First-principles data

We ran r²SCAN+rVV10+SOC on thortveitite-type lutetium pyrosilicate (+3.38% shear deformation between [001] and [010]) and found that its calculated smallest valence-to-conduction band gap at the same k-point is 5.115 eV. As measured, unstrained Lu2Si2O7 (C2/m) has an optical gap of 7.15 eV (10 K, exciton peak in synchrotron VUV luminescence excitation).

We ran GGA-PBEsol on Cd3Zn3S2Se4 [Pm, no. 6] and found that its hole effective mass (harmonic mean over directions) is 0.254 mₑ.

We ran r²SCAN+D3(BJ) on SnPt3S3Se5 [Pm, no. 6] and found that its mean atomic volume is 21.7 Å³ per atom.

When Pb4Sn4SeTe7 [R3m] is calculated with r²SCAN, the calculated band gap is 0.51 eV.

We ran GGA-PBEsol on Fe3Ir2Pt4Ni3 [P2/m] and found that its density is 16.05 g/cm^3, its mean nearest-neighbour distance is 2.602 Å, its cell parameter a is 5.255 Å, its unit-cell edge length b is 3.776 Å, its cell parameter along the c axis is 8.151 Å and its conventional unit cell angle β is 105.2 °.

When FeIr4Si2 [R-3m, no. 166] is calculated with GGA-PBEsol, the near-Fermi-level density of states (DOS, window half-width ≈ 0.2 eV) is 0.503 states/eV per atom, the spin polarisation near the Fermi level is -25.21 %, the maximum local spin moment is 2.898 Bohr magnetons, the E_MAE (easy axis > 0) is 0.168 meV/atom, the uniaxial magnetocrystalline anisotropy constant K_u (positive for easy axis) is 1.955 MJ/m³ and the orbital moment of the most magnetic element is 0.103 Bohr magnetons.

When Pt6GaGe [I-42m, no. 121] is calculated with r²SCAN+SOC, the near-Fermi-level density of states (DOS, window half-width ≈ 0.2 eV) is 0.545 states/eV per atom.

We ran r²SCAN on Cd4Zn2S3Te3 [Cm, no. 8] (biaxial ε_∥ = -1%, (001) plane) and found that its mean atomic volume is 27.4 Å³ per atom.